Simulation summary

CePPd (P63/mmc, No. 194); LDA; magnetic moment: 0.27 μB/atom
Cs2F5Ni (P4/mmm, No. 123), uniaxial strain ∥ [001]: -3.6%; PBEsol; magnetic moment: 0.00 μB/atom
CoNi2 (I4/mmm, No. 139), (001) in-plane biaxial strain of -1%; optB88-vdW; magnetic moment: 0.97 μB/atom
Al2CFeMnY (Pmmm, No. 47); PBEsol+SOC; magnetic moment: 0.13 μB/atom
BaIrGeO6 (P312); HSE06 (remark: not the ground state); magnetic moment: 0.33 μB/atom
Br2Cl4Cs2Ru (I4/mmm, No. 139); vdW-DF2; magnetic moment: 0.22 μB/atom
SrMoF6 (P312); HSE06; magnetic moment: 0.25 μB/atom
MgO2V (C2/m, No. 12); LC-ωPBE; magnetic moment: 0.00 μB/atom
Fe3Si (I4/mmm, No. 139); r2SCAN; magnetic moment: 1.64 μB/atom [experiment: Fe3Si (D0_3, Fm-3m): saturation moment per atom 1.15 μB (polycrystal, 300 K, MPMS magnetometry)]
Mn3Nb2Sc (P4/mmm, No. 123); HSE06; magnetic moment: 1.17 μB/atom
MoSe4V (P-6m2, No. 187), at the lattice parameters of MoVS4; rMS-RPBEl; magnetic moment: 0.15 μB/atom
Cu2GeO4 (Fddd, No. 70), (110) in-plane biaxial strain of +2%; HSE06; magnetic moment: 0.00 μB/atom
Ba2LaRuO6 (R-3), +0.75% biaxial strain in the (0001) plane; HISS (remark: not the ground state); magnetic moment: 0.30 μB/atom
VPdPt2 (P4/mmm); SCAN; magnetic moment: 0.34 μB/atom
MnRu2Sb (R-3m, No. 166); r2SCAN; magnetic moment: 0.00 μB/atom
PtS3TeV (P3m1, No. 156); r²SCAN+rVV10; magnetic moment: 0.22 μB/atom
Cu7Ti (Fm-3m, No. 225), at the lattice parameters of TiIr7; HSE06 (remark: doubtful); magnetic moment: 0.28 μB/atom
HfV2Se4 (Imma); HSE06; magnetic moment: 0.00 μB/atom
PtPd3Mn4 (I4/mmm); LDA; magnetic moment: 0.00 μB/atom
AlMgMn (Pmmm, No. 47); N12; magnetic moment: 0.62 μB/atom
Ir2Nd (Fd-3m, No. 227); PBEsol; magnetic moment: 0.99 μB/atom [experiment: saturation moment per atom 0.533 μB (MgCu2 type, 0 K)]
GeNd2Ru2Si (P4mm, No. 99), at 4 gigapascals; PBEsol; magnetic moment: 1.17 μB/atom
Mn2SnO4 (Cmmm); r2SCAN; magnetic moment: 0.00 μB/atom [experiment: Mn2SnO4 (spinel, Fd-3m): saturation moment per atom 0.05 μB]
MnFeO3 (R3); rVV10; magnetic moment: 0.61 μB/atom
Co3V2 (I4/mmm, No. 139), at 16 gigapascals; AM05; magnetic moment: 0.35 μB/atom
CoF6Pb (R-3, No. 148); LDA; magnetic moment: 0.40 μB/atom
CrF6GeIn (P3, No. 143), uniaxially strained by +1.5% along [11-20], zero transverse strain; TASK; magnetic moment: 0.33 μB/atom
O3RhSr (Imma, No. 74); LDA; magnetic moment: 0.10 μB/atom
Ti2NiAg (P4/mmm), on the lattice of Sc2NiAg; BEEF-vdW; magnetic moment: 0.62 μB/atom
Y3MoO6 (R-3); PBEsol; magnetic moment: 0.30 μB/atom
CoFeMnSn (Pmmm, No. 47), at the lattice parameters of MnCoRuSn; PBEsol; magnetic moment: 1.32 μB/atom [experiment: unstrained CoFeMnSn (alloy, F-43m): saturation moment per atom 1.01 μB (SQUID magnetometry)]
Cu4Ti3 (I4/mmm, No. 139); PBEsol; magnetic moment: 0.05 μB/atom